## TlCrCl3 [C2/c, No. 15]
DFT (r2SCAN) results
density: 4.63 g/cc
cohesive energy of the solid: 3.23 eV atom⁻¹

## SrCaSi2N4 [I-4, No. 82]
DFT (r2SCAN) results
formation enthalpy: -1.37 eV atom⁻¹

## HfZr2O6 [C2/c, No. 15]
DFT (r2SCAN) results
density: 7.51 g/cc
energy relative to the most stable decomposition products: 34 meV per atom
cohesive energy of the solid: 7.59 eV atom⁻¹

## NaCuNb2S4 [R-3m]
DFT (r2SCAN) results
calculated bandgap: 0.48 eV

## Ti5Hg2C3 [R-3m, No. 166]
DFT (r2SCAN) results
formation enthalpy: -0.76 eV atom⁻¹

## PdCl2 [P21/c]
hybrid DFT (HSE06) results
calculated bandgap: 2.32 eV

## K2SnF6 [P42/mnm]
DFT-PBE results
formation enthalpy: -2.74 eV atom⁻¹

## Sc3RuC4 [Immm]
DFT (r2SCAN) results
G: 121 GPa
Young's modulus E: 300 GPa

## Ca3Si2B14 [I4/mmm, No. 139], no spin
DFT (r2SCAN) results
bulk modulus B: 141 GPa

## Ti3ZnSb2 (001) surface [P-4m2, No. 115]
DFT (r2SCAN) results
electron work function: 3.57 eV

## Fe4MoO8 [P63mc, No. 186]
r²SCAN+U results
formation enthalpy: -1.72 eV atom⁻¹

## LiAlSi2O6 [P21212, No. 18]
DFT (r2SCAN) results
cell volume per atom: 12.8 Å^3/atom
measured: LiAlSi2O6 (C2/c): volume 9.74 Å³/atom (diffraction)